[PBEsol] (100) ordered Mg₀.₅Cd₀.₂₅Zn₀.₂₅Se surface [I-42m], 11.8 Å thick layer: specific surface energy = 1.06 J/m²
[r²SCAN] Mg₂GeO₄ [Fd-3m], C atom occupying an O lattice site, substitution level 1/32: net magnetic moment of the simulation cell (spin only) = 2 Bohr magnetons
[LDA] Ta2WC3 [I4/mmm]: calculated band gap = 0.00 eV
[PBEsol] PdSe2 [Pa-3]: mean atomic volume = 19.4 Å³ per atom; vs experimental value: PdSe2 (Pbca): volume 21.20 Å³/atom (diffraction)
[r²SCAN] (11-20) ordered Hf₀.₅Ti₀.₅NiSi surface [R3m], 6.0 Å thick layer: workfunction = 4.18 eV
[r²SCAN] NiCu3Al3 [R3m], (11-20) surface, 6.7 Å film: average nearest-neighbor distance = 2.450 Å, film thickness (nucleus to nucleus) = 5.605 Å, shortest interatomic distance d_min = 2.332 Å
[LDA] Au8Ge [I4/mmm], (110) surface, 12.3 Å film: workfunction = 4.98 eV
[HSE03] Ag3Zn4Al2 [C2/m], neutral Zn vacancy (next to 6 Ag, 2 Al and 4 Zn), 36-atom cell: electronic density of states near the Fermi level (within about 0.4 eV) = 0.272 states/eV per atom
[mBEEF] chalcopyrite CuAlS2 [I-42d], Te substituting for Al, 1 in 8 (remark: doubtful: it includes the strain energy of another functional's geometry): ΔE_sub = 5.12 eV
[MACE-MPA-0 (machine-learned potential)] Sb₄SiSe₂S₆ [R3m]: ΔHf = -0.29 eV atom⁻¹
[PBEsol] (100) BaTiRhP₂ surface [I-4m2], 5.9 Å thick layer: specific surface energy = 1.50 J/m²
[r2SCAN+SOC] Ta₅Ga₂C₃ [R-3m]: ΔHf = -0.65 eV atom⁻¹